CaHgOS (P63mc) by DFT (LDA) (remark: without LO-TO splitting) -> maximum zone-center phonon frequency (no LO-TO splitting) 527 cm^-1
Heusler VFe2Al by DFT (r2SCAN) (remark: without LO-TO splitting) -> maximum zone-center phonon frequency (no LO-TO splitting) 394 cm^-1
ZnSe (F-43m), on the lattice of ZnS by DFT (PBE) (remark: without LO-TO splitting) -> maximum zone-center phonon frequency (no LO-TO splitting) 254 cm^-1 [observed: unstrained ZnSe (zinc blende, F-43m): highest zone-centre phonon = 205 cm⁻¹ (powder, 300 K, Raman scattering)]
TaWMo2P4 (Pmm2) by MACE-MPA-0 (machine-learned potential) (remark: without LO-TO splitting) -> maximum zone-center phonon frequency (no LO-TO splitting) 307 cm^-1
GaTe, 2D sheet, biaxially strained in plane by +2.4% by DFT (LDA) (remark: without LO-TO splitting) -> maximum zone-center phonon frequency (no LO-TO splitting) 285 cm^-1
Mg5Se2Te3 (C2/m) by DFT (PBE) (remark: without LO-TO splitting) -> maximum zone-center phonon frequency (no LO-TO splitting) 221 cm^-1
Hf2ZrS2Se4, 2D sheet, uniaxial strain of +2.25% in the sheet plane, transverse to the shortest primitive vector by DFT (r2SCAN) (remark: without LO-TO splitting) -> maximum zone-center phonon frequency (no LO-TO splitting) 299 cm^-1
GeSnO4 (P-4m2), using the HfSnO4 cell parameters by DFT (PBE) (remark: without LO-TO splitting) -> maximum zone-center phonon frequency (no LO-TO splitting) 662 cm^-1